ordered ZnS0.5Se0.5 (P3m1) ((0001)-plane biaxial strain: +1.5%) was studied in DFT-LDA (remark: without LO-TO splitting), where its ω_max(Γ) equals 309 cm^-1.
Within PET-OMat-S (machine-learned potential), Ni5AuSn2 (Amm2) (remark: without LO-TO splitting) is found to have an ω_max(Γ) of 234 cm^-1.
B2S2Te (I41md) (P = 3 GPa) was studied in DFT (PBE) (remark: without LO-TO splitting), where its ω_max(Γ) equals 776 cm^-1.
Within DFT (PBE), ZrCuSi2 (P4/nmm) (remark: without LO-TO splitting) is found to have an ω_max(Γ) of 349 cm^-1.
Within GFN1-xTB (tight binding), ordered NiGe0.25Si0.75 (Pm) (remark: doubtful: it relaxed to a cell whose proportions differ from the given one's by over 8%; without LO-TO splitting) is found to have an ω_max(Γ) of 296 cm^-1.
Within PET-OMat-S (machine-learned potential), Al2Cu (P-3m1) (+3% biaxial strain in the (11-20) plane) (remark: without LO-TO splitting) is found to have an ω_max(Γ) of 314 cm^-1.
AlB2 (P6/mmm) (-3% biaxial strain in the (0001) plane) was studied in DFT (PBE) (remark: without LO-TO splitting), where its ω_max(Γ) equals 1097 cm^-1. In experiments on unstrained AlB2 (hexagonal AlB2-type, P6/mmm), the highest zone-centre phonon is 980 cm⁻¹ (Raman scattering).
Within PET-OMat-S (machine-learned potential), Y2GaP3 (P-6m2) (remark: without LO-TO splitting) is found to have an ω_max(Γ) of 287 cm^-1.